compound; symmetry; system; method; remark; result; observed
W2MoN3; P-62m; (10-10) surface, 4.3 Å film; DFT (PBE); -; surface energy per unit area 2.11 J/m2; -
Al3N2As; Imm2; (100) surface, 9.9 Å film; DFT (PBE); -; VBM depth below vacuum 5.16 eV; -
Al3Ni2Co(10-10); P-3m1; t_film = 7.0 Å; EAM (force field); -; surface energy per unit area 2.58 J/m2; -
SnGeTe3Se; -; two-dimensional structure; DFT-LDA; -; average DOS within approximately ±0.4 eV of the Fermi level 0.536 states/eV per atom; -
W2MoSi6; Immm; Ge substituting for Si (next to 2 Mo, 5 Si and 3 W), 16.7% Ge; DFT (PBE); -; "a-axis length 3.246 Å; b lattice parameter 7.936 Å; c-axis lattice parameter 9.741 Å; average nearest-neighbor distance at the 10-coordinate dopant site 2.676 Å; ΔV_atom/V_atom 2.130 %"; -
SnSi3(100); Pmn21; film thickness: 4.0 Å, termination: H; DFT-LDA; -; calculated E_g^dir 2.027 eV; -
hexagonal VSi2(0001); -; t_film = 4.2 Å; DFT (r2SCAN); doubtful: it includes the strain energy of another functional's geometry; surface energy per unit area 2.21 J/m2; -
2H-TaS2; P63/mmc; sheet, 3 layers; DFT (r2SCAN); -; average DOS within approximately ±0.2 eV of the Fermi level 0.726 states/eV per atom; -
TaTiCN; R3m; neutral Ta monovacancy (V_Ta), 28-atom supercell; DFT (PBE); -; "mean outward relaxation of the nearest neighbours around the defect 0.053 Å; largest host-atom relaxation distance 0.153 Å"; -
AlN; F-43m; -; DFT (PBE); -; incompressibility 194 GPa; AlN (wurtzite, P63mc): bulk modulus 207.9 GPa
cubic ZrN(001); -; t_film = 4.6 Å; DFT (PBEsol); -; surface energy per unit area 1.64 J/m2; -
Hf2N2O; C2/m; -; DFT (PBE); -; calculated E_g^dir 2.286 eV; -
Zn2PI; -; two-dimensional structure; DFT (PBE); -; "a-axis length 4.092 Å; z_max − z_min of the atomic positions 3.854 Å"; -
AlGa4N5(100); I-4; t_film = 3.5 Å; DFT (PBEsol); -; electron affinity (EA) 4.30 eV; -
AlB2-type YB2; P6/mmm; C at the B position (C_B), 25% C doping; DFT (r2SCAN); -; "a-axis length 3.177 Å; c-axis lattice parameter 3.899 Å; average nearest-neighbor distance at the 3-coordinate dopant site 1.834 Å; ΔV_atom/V_atom -6.514 %"; -
MoAlGe; P3212; Sb substituting for Ge, 1 in 9; DFT (PBEsol); -; ΔE_sub 0.63 eV; -